First-principles data

O-site N (NO) (site 1 of 3) in Mg3MnO4 in No. 47 (on 1 of 16 sublattice sites) was studied in DFT (PBEsol) (remark: doubtful), where its cell spin magnetic moment equals 0.003 μ_B and its largest on-site spin moment equals 4.243 μ_B.

The (100) surface of CdTe in Pbca (7.8 Å film) was studied in HSE06 hybrid DFT, where its surface energy equals 0.11 J m-2.

Mg3Y3Ir2Zn in P31m was studied in BEEF-vdW, where its density of states N(E) averaged over approximately E_F ± 0.4 eV equals 0.652 states/eV per atom.

Within PET-OMat-S (machine-learned potential), BaCu2Al in C2/m is found to have a Hill shear modulus of 19.41 GPa, an E_Hill of 51.00 GPa, a VRH Poisson's ratio of 0.314, a longitudinal sound velocity v_l (polycrystalline) of 3.700 km s⁻¹, a transverse sound velocity v_t of the polycrystalline aggregate of 1.926 km s⁻¹ and a Debye characteristic temperature from elastic data of 225.2 K.

Within DFT-LDA, the (101) surface of Rb2ZrCl4Br2 in I4/m (11.9 Å film) is found to have a calculated band-gap energy of 3.11 eV. As measured, bulk Rb2ZrCl4Br2 (alloy, Fm-3m) has an optical gap of 3.78 eV (optical band gap).

A neutral Pd vacancy in MoPd4 in I4/m (30-atom cell) was studied in DFT (PBEsol), where its density of states N(E) averaged over approximately E_F ± 0.4 eV equals 0.791 states/eV per atom.

The (110) surface plane of β-Ni2P2O7 (slab thickness = 14.9 Å) was studied in BEEF-vdW (remark: not the ground state), where its largest on-site spin moment equals 1.656 μ_B.

The (111) surface of Co in Fm-3m (10.0 Å film) was studied in DFT (PBEsol), where its density of states N(E) averaged over approximately E_F ± 0.2 eV equals 1.143 states/eV per atom, its spin polarization P close to the Fermi level equals -74.02 %, its largest on-site spin moment equals 1.686 μ_B and its orbital part of the moment on the most strongly magnetic element equals 0.072 μ_B.

Within HSEsol, InGa2Al4N7 in R3m is found to have a calculated widest band gap in the vicinity of the Fermi level of 2.465 eV and a calculated gap between the highest occupied and lowest unoccupied levels of 2.465 eV.

Within r²SCAN+D3(BJ)+SOC, Se-site S (SSe) in K2HgGeSe4 in No. 121 (on 1 of 16 sublattice sites) (remark: doubtful: it includes the strain energy of another functional's geometry) is found to have a substitutional energy of -0.19 eV.

Within mTASK, the (001) surface of ScFe4Si2 in P42/mnm (9.3 Å film) (remark: doubtful) is found to have an electron work function of 4.01 eV.

CrCoP in No. 62 was studied in DFT (PBEsol), where its lattice parameter a equals 5.618 Å, its lattice constant b equals 3.485 Å, its c-axis lattice parameter equals 6.561 Å, its mass per unit volume equals 7.338 g cm⁻³, its ⟨d_NN⟩ equals 2.218 Å and its smallest interatomic separation equals 2.160 Å. When it is measured, a = 5.765, b = 3.552, c = 6.682 Å (cell quoted from ICSD 622489, on the paper's own axes).

A neutral Y interstitial in YZnGa2 in P4/mmm (32-atom cell, from the pure elements) was studied in HSE06 hybrid DFT (remark: doubtful: it includes the strain energy of another functional's geometry), where its formation energy equals -0.13 eV.

Within r²SCAN+D4, Rb2CdZn2S4 in No. 12 is found to have an electron effective mass of 0.27 m_e.

Ga substituting for V in WV2O6 in P42/mnm (1 in 8) was studied in r2SCAN meta-GGA, where its density of states N(E) averaged over approximately E_F ± 0.4 eV equals 0.294 states/eV per atom, its spin polarization P close to the Fermi level equals 98.11 %, its cell spin magnetic moment equals 14 μ_B and its largest on-site spin moment equals 1.573 μ_B.

Within r2SCAN meta-GGA, Hf-site Na (NaHf) in HfTa3C2 in No. 164 (doped with 25% sodium) is found to have a density of states N(E) averaged over approximately E_F ± 0.4 eV of 0.499 states/eV per atom.